crystal & symmetry & system & functional & remark & result & experimental value \\
\hline
ordered Ba$_{0.5}$Ca$_{0.5}$MnO$_{3}$ & P4/mmm, no. 123 & biaxial ε$_{∥}$ = +0.5%, (001) plane & PET-OMat-S (machine-learned potential) & not the ground state & energy relative to the unstrained cell 0.433 meV/atom; mean in-plane stress, positive in tension 1.153 GPa & - \\
SnZrBa$_{2}$O$_{6}$ & P4/mmm, no. 123 & - & MACE-MPA-0 (machine-learned potential) & - & bulk modulus 141 GPa & - \\
ordered Mg$_{0.5}$Zn$_{0.5}$O & Cm, no. 8 & Cm ordering, 44% unlike pairs & DFT (PBEsol) & - & density 4.261 g/cm³; mean distance to the nearest neighbour 1.969 Å; lattice constant a 11.77 Å; lattice constant b 3.269 Å; lattice constant c 7.621 Å; β of the conventional cell 103.9 ° & - \\
Co$_{2}$ThGe$_{2}$ & P4/nmm, no. 129 & (110)-layered antiferromagnetic order & DFT (PBEsol) & - & density 10.30 g/cm³; mean distance to the nearest neighbour 2.512 Å & - \\
cubic RbPbI3 & Pm-3m & - & GW (G0W0 from PBE) & - & calculated band gap 2.1 eV & - \\
LiMgC12 & P6/mmm & - & PET-MAD-S 1.6 (machine-learned potential) & - & elastic constant C44 14.16 GPa; Poisson's ratio (Hill average) 0.231 & - \\
rock-salt AgCl & Fm-3m & at 1 GPa & DFT (PBEsol) & - & calculated smallest direct gap 3.094 eV & AgCl (Fm-3m) at ambient pressure: smallest direct gap = 5.1 eV (roughly, at an unstated temperature, from the absorption edge) \\
ordered Sn$_{0.5}$Ge$_{0.5}$S$_{2}$ & P2/m, no. 10 & +4.5% [010]/[001] shear strain & HSE06@PBE & - & calculated smallest direct gap 1.760 eV & - \\
ordered Hf$_{0.75}$Ti$_{0.25}$O$_{2}$ & P2/m, no. 10 & cell parameters taken from Hf$_{3}$ZrO$_{8}$ & r2SCAN meta-GGA & - & calculated smallest direct gap 2.591 eV & - \\
rocksalt hafnium(III) nitride & Fm-3m, no. 225 & - & BLYP & - & density of states within about 0.2 eV of the Fermi level 0.326 states/eV per atom; mean Fermi velocity 10.31 10⁵ m/s & - \\
CuCo & Pmmn, no. 59 & - & DFT (PBE) & doubtful & mean Fermi velocity 3.063 10⁵ m/s & - \\
chalcopyrite AGS & I-42d, no. 122 & biaxial ε$_{∥}$ = +1%, (001) plane & DFT (PBE) & - & calculated smallest direct gap 0.930 eV & unstrained AgGaS2 (I-42d): band gap = 2.62 eV (298 K) \\
CuNi$_{2}$Co & C2/m, no. 12 & biaxial ε$_{∥}$ = -2%, (001) plane & EAM (force field) & - & energy relative to the unstrained cell 7.560 meV/atom; mean in-plane stress, positive in tension -5.577 GPa & - \\
hexagonal YFO & P6$_{3}$/mmc, no. 194 & biaxial ε$_{∥}$ = +4.5%, (0001) plane & r2SCAN meta-GGA & not the ground state & net moment 1.0 μB per atom & - \\
NiAl5 & C2/m & - & EAM (force field) & without LO-TO splitting & top optical phonon 389 cm⁻¹ & - \\
carbon & - & nanosheet, -2% in-plane uniaxial strain perpendicular to the shortest lattice vector & DFT (PBE) & doubtful & work function 4.2 eV & - \\
InTaScC & P6$_{3}$mc, no. 186 & (0001)-plane biaxial strain: +1.6%, cell clamped out of plane & PET-OMAD-S (machine-learned potential) & - & energy relative to the unstrained cell 7.424 meV/atom; mean in-plane stress, positive in tension 4.421 GPa & - \\
ordered Al$_{0.25}$Ga$_{0.75}$As & Cm, no. 8 & - & PET-OMAD-S (machine-learned potential) & - & volume 23 Å³ per atom & - \\
WNb$_{3}$S$_{4}$Se$_{4}$ & - & nanosheet & r2SCAN meta-GGA & - & density of states within about 0.2 eV of the Fermi level 0.540 states/eV per atom & - \\
tin(II) bromide iodide & P4/nmm, no. 129 & - & DFT (PBE) & - & density 4.913 g/cm³; mean distance to the nearest neighbour 3.274 Å; lattice constant a 5.392 Å; lattice constant c 7.568 Å; mean distance from the Sn site to its 8 nearest neighbours 3.295 Å & - \\
Sn2NCl & R-3m & - & DFT (PBE) & - & density of states within about 0.2 eV of the Fermi level 0.217 states/eV per atom; mean Fermi velocity 5.257 10⁵ m/s & - \\
ZrNb3O8 & Cm & - & DFT (PBE) & - & energy of formation -2.7 eV per atom & - \\
WPbLi$_{2}$O$_{6}$ & P4/m, no. 83 & cell parameters taken from Li$_{2}$GeWO$_{6}$ & WC & - & mean electron mass 0.31 electron masses & - \\
MgPd$_{2}$Sr$_{2}$ & C2/c, no. 15 & - & r2SCAN meta-GGA & - & density of states within about 0.2 eV of the Fermi level 0.417 states/eV per atom & - \\
ordered Sc$_{0.5}$In$_{0.25}$Ga$_{0.25}$N & Pmmm, no. 47 & - & DFT (PBE) & - & energy relative to the Pmm2 order 9.147 meV/atom & - \\
vanadium(III) oxide bromide & - & nanosheet & HSE06 hybrid DFT & - & calculated band gap 2.4 eV & - \\
MgCdZnO3 & P3m1 & - & MACE-MPA-0 (machine-learned potential) & - & shear modulus (Hill average) 58.44 GPa; Young's modulus (Hill average) 154.7 GPa; elastic constant C11 227.4 GPa; elastic constant C12 105.6 GPa; elastic constant C13 96.79 GPa; elastic constant C33 259.8 GPa & - \\
Sb2Te3 & R-3m & at 6 GPa & CHGNet 0.3.0+D3(BJ) (machine-learned potential) & doubtful: it relaxed to a cell whose proportions differ from the given one's by over 8%; without LO-TO splitting & top optical phonon 141 cm⁻¹ & Sb2Te3 (R-3m) at ambient pressure: highest zone-centre phonon = 166.4 cm⁻¹ (Raman) \\
NiLiO$_{6}$Br & P312, no. 149 & - & DFT (PBE) & doubtful & static permittivity 15 & - \\
VTi$_{2}$ZrSi$_{8}$ & Pmm2, no. 25 & - & rSCAN & - & density of states within about 0.4 eV of the Fermi level 0.372 states/eV per atom & - \\
ordered KCd$_{0.5}$Hg$_{0.5}$Cl$_{3}$ & P4/mmm, no. 123 & under 3 GPa pressure & DFT (PBE) & - & volume 27 Å³ per atom & - \\
WZ aluminium arsenide & - & - & DFT (PBEsol) & - & static permittivity 12 & AlAs (zincblende, F-43m): static permittivity = 10.06 \\